crystal, symmetry, system, observed, method, result
BiSb5Te9, -, "sheet, -1% uniaxial strain in its plane, at right angles to a shortest lattice vector", -, PBE, unit cell dimension a 4.339 angstrom; lattice constant b 22.32 angstrom; mean nearest-neighbor separation 3.046 angstrom; thickness t measured between outermost atomic centres 7.523 angstrom; distance from antimony to the closest atom in its first coordination shell 2.987 angstrom; maximum distance from Sb to its first-shell neighbors 3.227 angstrom
SrHfMo2P6, "Pma2, orthorhombic", -, -, PBEsol, unit cell dimension a 5.734 angstrom; lattice constant b 5.098 angstrom; unit cell dimension c 11.82 angstrom; theoretical density 6.189 g/cm³; mean nearest-neighbor separation 2.477 angstrom; distance from strontium to the closest atom in its first coordination shell 2.962 angstrom
Li2Ca4ZnCd, R-3m, +3% biaxial strain in the (0001) plane, -, PBEsol, unit cell dimension a 5.491 angstrom; unit cell dimension c 25.73 angstrom; theoretical density 2.609 g/cm³; mean nearest-neighbor separation 3.200 angstrom; distance from calcium to the closest atom in its first coordination shell 3.140 angstrom; maximum distance from Ca to its first-shell neighbors 3.819 angstrom
alpha-quartz SiO2, P3221, -, "a = 4.91, c = 5.41 Å (α-quartz), density = 2.65 g/cm³ (α-quartz (low quartz))", PBE, unit cell dimension a 5.029 angstrom; unit cell dimension c 5.518 angstrom; theoretical density 2.477 g/cm³; mean nearest-neighbor separation 1.625 angstrom
WMoS4, -, "isolated sheet, -1% uniaxial strain along a shortest lattice vector", -, PBEsol, unit cell dimension a 3.112 angstrom; lattice constant b 5.458 angstrom; mean nearest-neighbor separation 2.390 angstrom; thickness t measured between outermost atomic centres 3.135 angstrom; distance from molybdenum to the closest atom in its first coordination shell 2.388 angstrom; maximum distance from Mo to its first-shell neighbors 2.401 angstrom
CaBi2SnO6, "R-3, rhombohedral", -, -, PBE, unit cell dimension a 6.099 angstrom; unit cell dimension c 14.50 angstrom; theoretical density 7.173 g/cm³; mean nearest-neighbor separation 2.174 angstrom; distance from oxygen to the closest atom in its first coordination shell 2.103 angstrom; maximum distance from O to its first-shell neighbors 2.500 angstrom
Ba4Mg2In2Si3Ge, "Fmm2, orthorhombic", -, -, PBEsol, unit cell dimension a 9.142 angstrom; lattice constant b 9.878 angstrom; unit cell dimension c 15.83 angstrom; theoretical density 4.575 g/cm³; mean nearest-neighbor separation 2.942 angstrom; distance from barium to the closest atom in its first coordination shell 3.581 angstrom
Mn2SSe, P-6m2, +2% uniaxial strain along [1-100], -, PBEsol, unit cell dimension a 3.566 angstrom; unit cell dimension c 5.929 angstrom; theoretical density 5.680 g/cm³; mean nearest-neighbor separation 2.494 angstrom; distance from selenium to the closest atom in its first coordination shell 2.578 angstrom; maximum distance from Se to its first-shell neighbors 2.595 angstrom
GaAlN2, Pmn21, -2.4% uniaxial strain along [100], -, PBE, unit cell dimension a 3.096 angstrom; lattice constant b 5.534 angstrom; unit cell dimension c 5.156 angstrom; theoretical density 4.689 g/cm³; mean nearest-neighbor separation 1.907 angstrom; distance from aluminum to the closest atom in its first coordination shell 1.893 angstrom
Fe3AlB, "Pm-3m, cubic", -, -, PBEsol, unit cell dimension a 3.773 angstrom; theoretical density 6.349 g/cm³; mean nearest-neighbor separation 2.043 angstrom
InGaAsSb, "R3m, rhombohedral", at 2 GPa, -, PBE, unit cell dimension a 4.329 angstrom; unit cell dimension c 21.20 angstrom; theoretical density 5.520 g/cm³; mean nearest-neighbor separation 2.557 angstrom; distance from indium to the closest atom in its first coordination shell 2.651 angstrom; maximum distance from In to its first-shell neighbors 2.830 angstrom
InGaAl2O6, "P-3m1, trigonal", -, -, PBEsol, unit cell dimension a 3.163 angstrom; unit cell dimension c 11.84 angstrom; theoretical density 5.415 g/cm³; mean nearest-neighbor separation 1.915 angstrom
Sc2Ni4Al3C3, "Cmcm, orthorhombic", -, -, PBE, unit cell dimension a 9.182 angstrom; lattice constant b 5.337 angstrom; unit cell dimension c 11.91 angstrom
ErFe4As12, "Im-3, cubic", -, -, PBE, unit cell dimension a 8.329 angstrom
YLuAl2O6, P-3m1, at 5 GPa, -, PBEsol, unit cell dimension a 3.367 angstrom; unit cell dimension c 11.29 angstrom; theoretical density 6.197 g/cm³; mean nearest-neighbor separation 1.910 angstrom
FePO4, "Cmcm, orthorhombic", -, "a = 5.231, b = 7.774, c = 6.333 Å (neutron powder diffraction, on the paper's own axes), density = 3.84 g/cm³ (FePO4-II (high-pressure phase))", PBE, unit cell dimension a 5.307 angstrom; lattice constant b 7.921 angstrom; unit cell dimension c 6.452 angstrom; theoretical density 3.694 g/cm³; mean nearest-neighbor separation 1.610 angstrom; distance from oxygen to the closest atom in its first coordination shell 1.535 angstrom
Mo4S3Se5, "P3m1, trigonal", -, -, PBE+D3(BJ), unit cell dimension a 3.228 angstrom; unit cell dimension c 24.97 angstrom; theoretical density 6.447 g/cm³; mean nearest-neighbor separation 2.465 angstrom; distance from molybdenum to the closest atom in its first coordination shell 2.408 angstrom; maximum distance from Mo to its first-shell neighbors 2.527 angstrom
V5Mn2B7, "Cmmm, orthorhombic", -, -, PBE, unit cell dimension a 7.563 angstrom; lattice constant b 12.44 angstrom; unit cell dimension c 2.956 angstrom
rock-salt SrSe, Fm-3m, -, "a = 6.24 Å (NaCl type), density = 4.54 g/cm³", r2SCAN, unit cell dimension a 6.277 angstrom; theoretical density 4.473 g/cm³; mean nearest-neighbor separation 3.139 angstrom; distance from selenium to the closest atom in its first coordination shell 3.139 angstrom; maximum distance from Se to its first-shell neighbors 3.139 angstrom
HfTiI8, "P2, monoclinic", -, -, PBE+D3(BJ), unit cell dimension a 6.898 angstrom; lattice constant b 8.240 angstrom; unit cell dimension c 7.058 angstrom; theoretical density 5.408 g/cm³; mean nearest-neighbor separation 2.713 angstrom; interaxial angle β in the conventional cell 108.1 deg
PtSn4, "Ccce, orthorhombic", -, "a = 6.419 Å (298 K, Bond X-ray diffractometry, on the paper's own axes)", r2SCAN, unit cell dimension a 6.464 angstrom; lattice constant b 11.47 angstrom; unit cell dimension c 6.462 angstrom; theoretical density 9.290 g/cm³; mean nearest-neighbor separation 2.803 angstrom; distance from platinum to the closest atom in its first coordination shell 2.803 angstrom
O2-LiCoO2, "P6_3mc, hexagonal", -1.5% biaxial strain in the (0001) plane, "unstrained LiCoO2 (O2, P63mc): a = 2.806, c = 9.52 Å; unstrained LiCoO2 (layered rhombohedral, R-3m): density = 5.05 g/cm³", PBEsol, unit cell dimension a 2.759 angstrom; unit cell dimension c 9.459 angstrom; theoretical density 5.211 g/cm³; mean nearest-neighbor separation 1.932 angstrom; distance from cobalt to the closest atom in its first coordination shell 1.896 angstrom; maximum distance from Co to its first-shell neighbors 1.897 angstrom
Ti2ZrMoC4, "C2/m, monoclinic", -0.5% biaxial strain in the (001) plane, -, r2SCAN, unit cell dimension a 10.32 angstrom; lattice constant b 3.120 angstrom; unit cell dimension c 5.447 angstrom; theoretical density 6.365 g/cm³; mean nearest-neighbor separation 2.175 angstrom; distance from titanium to the closest atom in its first coordination shell 2.148 angstrom
PbB2GeO6, R-3, +3% biaxial strain in the (0001) plane, -, PBEsol, unit cell dimension a 4.950 angstrom; unit cell dimension c 15.89 angstrom; theoretical density 5.872 g/cm³; mean nearest-neighbor separation 1.564 angstrom; distance from boron to the closest atom in its first coordination shell 1.391 angstrom; maximum distance from B to its first-shell neighbors 1.391 angstrom
ZrSi2O6, "C222, orthorhombic", -, -, PBE, unit cell dimension a 5.211 angstrom; lattice constant b 9.974 angstrom; unit cell dimension c 6.042 angstrom; theoretical density 2.574 g/cm³; mean nearest-neighbor separation 1.667 angstrom; distance from oxygen to the closest atom in its first coordination shell 1.627 angstrom
Cd2CrO4, "I4/mmm, tetragonal", -, -, PBE, unit cell dimension a 3.674 angstrom; unit cell dimension c 12.34 angstrom; theoretical density 6.793 g/cm³; mean nearest-neighbor separation 2.003 angstrom
rocksalt GaN, -, +1.6% uniaxial strain along [111], "unstrained GaN (P63mc): density = 6.076 g/cm³ (single crystal, 296 K, Archimedes)", PBE, unit cell dimension a 4.286 angstrom; theoretical density 7.067 g/cm³; mean nearest-neighbor separation 2.143 angstrom; distance from nitrogen to the closest atom in its first coordination shell 2.143 angstrom; maximum distance from N to its first-shell neighbors 2.143 angstrom; average strain perpendicular to the loading direction -0.191 %
MgNi2F8, "I422, tetragonal", -, -, PBE+U, unit cell dimension a 5.124 angstrom; unit cell dimension c 9.735 angstrom
Cr3FeO6, "R3, rhombohedral", -1% biaxial strain in the (0001) plane, -, PBE, unit cell dimension a 4.915 angstrom; unit cell dimension c 14.01 angstrom; theoretical density 5.233 g/cm³; mean nearest-neighbor separation 1.946 angstrom; distance from iron to the closest atom in its first coordination shell 1.956 angstrom; maximum distance from Fe to its first-shell neighbors 2.154 angstrom
Li2Sr6SbAsO12, "R-3, rhombohedral", -, -, r2SCAN, unit cell dimension a 9.662 angstrom; unit cell dimension c 11.07 angstrom; theoretical density 5.169 g/cm³; mean nearest-neighbor separation 2.092 angstrom; distance from arsenic to the closest atom in its first coordination shell 1.871 angstrom; maximum distance from As to its first-shell neighbors 1.871 angstrom
CaPbHf2O6, Amm2, -, -, PBEsol, unit cell dimension a 4.085 angstrom; lattice constant b 8.047 angstrom; unit cell dimension c 8.135 angstrom; theoretical density 8.697 g/cm³; mean nearest-neighbor separation 2.120 angstrom
Hf2Zr2Ni2In5, P2/m, -, -, PBE, unit cell dimension a 7.531 angstrom; lattice constant b 3.312 angstrom; unit cell dimension c 9.030 angstrom; interaxial angle β in the conventional cell 95.10 deg